Simulation summary

Pb substituting for As in Pt5CdAs (P4/mmm) (1 in 4) was studied in GGA-PBE, where its electronic density of states near the Fermi level (within about 0.4 eV) equals 0.499 states/eV per atom. Within GGA-PBE, In2AlNAs2 (Imm2) is found to have an a-axis length of 3.849 Å, a lattice constant b of 4.093 Å, a cell parameter along the c axis of 16.66 Å, a density ρ of 5.321 g/cm^3, an average distance from each atom to its closest neighbor of 2.352 Å and a separation of the closest pair of atoms of 2.060 Å. Within GGA-PBEsol, a (10-10)-oriented FeSb surface (P63/mmc) (film 6.8 angstroms in thickness) is found to have a specific surface energy of 1.45 J m-2. a (0 0 1)-oriented Au surface (film 14.6 angstroms in thickness) was studied in GGA-PBE, where its WF equals 5.11 eV. Measurements on it find a work function of 5.47 eV (fcc, single crystal, (001) face). A two-dimensional structure of rhombohedral Bi2Se3 (R-3m) (1L) was studied in rSCAN, where its conduction band minimum below the vacuum level equals 5.03 eV. a (11-20)-oriented InAlPSb surface (P3m1) (film 4.3 angstroms in thickness) was studied in GGA-PBE, where its valence band maximum below the vacuum level equals 5.27 eV. SnSiO4 (P21) was studied in GGA-PBEsol (remark: doubtful), where its directionally averaged hole effective mass (harmonic mean) equals 4.747 mₑ. a (11-20)-oriented GaAlPSb surface (R3m) (film 8.2 angstroms in thickness) was studied in GGA-PBEsol, where its conduction band minimum below the vacuum level equals 4.18 eV. Within r²SCAN, the (100) surface of Ni3Fe (Pmmn) (8.0 Å film) is found to have an electronic density of states near the Fermi level (within about 0.2 eV) of 0.794 states/eV per atom, a spin polarisation near the Fermi level of -66.37 % and a maximum site-projected spin moment of 3.156 Bohr magnetons. A two-dimensional structure of 2H-WS2 (P63/mmc) (4 layers thick) was studied in HSE06@PBE, where its conduction band minimum below the vacuum level equals 3.72 eV. In experiments on WS2 (R3m), the electron affinity is 3.62 eV (film, 1 layer, inverse photoemission with UPS). a (11-20)-oriented hexagonal MoP surface (film 9.7 angstroms in thickness) was studied in rev-vdW-DF2, where its electronic density of states near the Fermi level (within about 0.2 eV) equals 0.910 states/eV per atom. Within GGA-PBEsol, PbCaZrTiO6 (I-4) (remark: doubtful) is found to have a CBM effective mass of 0.95 mₑ.